With HSE06, we obtain for a neutral vacancy on the Rb sublattice in monoclinic AuRbCsP [P2₁/m] (32-atom cell) a computed widest gap near the Fermi level of 1.225 eV, a computed gap between filled and empty levels of 0.000 eV and a largest spin moment on one atom of 0.137 μB.
Calculations on tetragonal Pb₂CsF₅ [I4/mmm] with PBEsol yield a computed widest gap near the Fermi level of 3.587 eV and a computed gap between filled and empty levels of 3.587 eV.
Calculations on monoclinic lead oxymolybdate [C2/m] with HSE06 yield a computed widest gap near the Fermi level of 4.071 eV and a computed gap between filled and empty levels of 4.071 eV. When Pb2MoO5 (C2/m) is measured, the band gap is 4.25 eV (single crystal, optical absorption edge).
With DD-r2SCANH, we obtain for a neutral vacancy on the S sublattice (next to 2 Pb, 3 Rb and 1 Th) in monoclinic PbThRb₂S₄ [P2/m] (32-atom cell) (remark: doubtful) a computed widest gap near the Fermi level of 1.582 eV.